Simulation summary

monoclinic ordered GeS<sub>0.5</sub>Se<sub>1.5</sub> (C2) (ε<sub>biax</sub> = +1% in the (100) plane) was studied in revPBE, where its calculated bandgap energy equals 1.91 eV.
Within SCAN, hexagonal Be<sub>2</sub>Os (P6<sub>3</sub>/mmc) (lattice parameters set to Be<sub>2</sub>Fe values) is found to have a N(E) within ~0.4 eV of E<sub>F</sub> of 0.401 states/eV per atom.
monoclinic Ti<sub>3</sub>MoSi<sub>4</sub> (Pm) was studied in LDA, where its N(E) within ~0.2 eV of E<sub>F</sub> equals 0.598 states/eV per atom.
tetragonal Fe<sub>5</sub>CoPtNi (P4/mmm) (uniaxial strain ∥ [010]: +0.8%) was studied in PBEsol, where its lattice parameter c equals 7.238 Å, its D<sub>calc</sub> equals 10.48 g/cm3, its average nearest-neighbour interatomic distance equals 2.480 Å, its shortest Pt–X distance (X in the first shell) equals 2.545 Å, its longest center-to-vertex distance in the Pt coordination polyhedron equals 2.645 Å and its mean transverse strain ε<sub>trans</sub> equals -0.363 %.
orthorhombic Mg<sub>6</sub>VMn<sub>6</sub> (C222) was studied in PBE, where its formation energy from the elements equals 0.37 eV/atom.
half-Heusler ScPtSb (F-43m) was studied in PBEsol (remark: without LO-TO splitting), where its ω<sub>max</sub>(Γ) equals 229 cm⁻¹.
In the lab, WS2 (R3m) shows a volume of 17.74 Å³/atom (diffraction). 3R-WS<sub>2</sub> (R3m) was studied in PET-OMAD-S+D3(BJ) (machine-learned potential), where its volume equals 16.5 Å³ per atom.
Within GFN1-xTB (tight binding), rock-salt PbSe (uniaxial strain ∥ [110]: +2%) is found to have an energy relative to the unstrained structure of 2.111 meV/atom and a uniaxial stress (tension positive) of 1.321 GPa.
trigonal ZrSi<sub>3</sub>C<sub>2</sub>Ge<sub>2</sub> (P3m1) was studied in rVV10, where its N(E) within ~0.2 eV of E<sub>F</sub> equals 0.326 states/eV per atom.
rhombohedral Li<sub>3</sub>Fe<sub>3</sub>NbO<sub>8</sub> (R-3m) (uniaxial strain ∥ [0001]: -0.75%) was studied in PBE, where its maximum local spin moment equals 3.866 μ_B, its energy relative to the unstrained structure equals 0.325 meV/atom and its uniaxial stress (tension positive) equals -0.956 GPa.
rhombohedral AlBN<sub>2</sub> (R3m) (ε<sub>biax</sub> = -2% in the (0001) plane) was studied in TPSS, where its energy relative to the unstrained structure equals 12.71 meV/atom and its average in-plane stress (σ<sub>xx</sub> + σ<sub>yy</sub>)/2 (tensile > 0) equals -12.43 GPa.
Within r2SCAN, Pb2HfSnO6 (P4/mmm) is found to have an a-axis lattice constant of 4.110 Å, a lattice parameter c of 8.159 Å, a D<sub>calc</sub> of 9.729 g/cm3, an average nearest-neighbour interatomic distance of 2.211 Å, a shortest Hf–X distance (X in the first shell) of 2.054 Å and a longest center-to-vertex distance in the Hf coordination polyhedron of 2.055 Å.